Simulation summary

compound, space group, system, lab value, functional, remark, average volume per atom [Å³ per atom]
CoIrGe₂, #31, uniaxial strain ∥ [010]: +1%, -, HSE, doubtful: it relaxed to a cell whose proportions differ from the given one's by over 8%, 14.0
BaZn₂Ni, #166, -, -, HSE, -, 23.1
LaRu₂As₂, #139, -, -, GGA-PBEsol, -, 18.3
MnO, #36, -, MnO (Fm-3m): volume 10.99 Å³/atom (diffraction), GGA-PBEsol, doubtful: it relaxed to a cell whose proportions differ from the given one's by over 8%, 12.0
hexagonal ZnTe, #186, (112̄0) plane strained biaxially by +3%, unstrained ZnTe (P63mc): volume 27.59 Å³/atom (diffraction), MACE-MPA-0 (machine-learned potential), -, 31.1
Sc₂CoIn, #123, (100) plane strained biaxially by -1.5%, -, r²SCAN, -, 18.7
Ba₂Al₃GaTe₈, #111, -, -, N12, -, 34.5
211 MAX phase V₂AlC, -, (101̄0) plane strained biaxially by -1.5%, -, GGA-PBEsol, -, 11.4
BaSrBiVO₆, #146, -, -, SCAN, -, 14.7
Pb₂SnSTeSe, #44, -, -, LAK, -, 33.1
In₄N₃P, #8, -, -, PET-MAD-S 1.6+D3(BJ) (machine-learned potential), -, 17.5
TaV₂Si₆, #21, -, -, r²SCAN, -, 13.2
Mo₃Ge, #123, -, -, r2SCAN+SOC, -, 15.2
RuB, #71, -, -, GGA-PBEsol, -, 10.1
Cu2ZrP2, P-3m1, -, -, GGA-PBEsol, -, 15.0
Sr₄SbPBr₂, #119, -, -, PET-OMAD-S (machine-learned potential), -, 32.7
GdSiO, #12, uniaxial strain ∥ [112̄0]: +2%, -, GGA-PBEsol, -, 17.5
Na2TiCrSe4, P2/m, -, -, r²SCAN, -, 21.2
CGe₂Si₂, #44, -, -, PET-OMAD-S (machine-learned potential), -, 16.7
BaZnO₂, #63, (010) plane strained biaxially by -1%, unstrained BaZnO2 (P3121): volume 17.00 Å³/atom (diffraction), r²SCAN, -, 15.3
BaSr3Co2Pd2N2, Fmmm, -, -, r2SCAN+SOC, -, 20.8
ZrWCoSi₂, #119, (110) plane strained biaxially by +3%, -, r²SCAN, -, 15.9
Ga₃Al₃P₂Sb₄, #156, -, -, r²SCAN, -, 26.2
Zr₃Pt, #223, -, -, EAM (force field), -, 21.6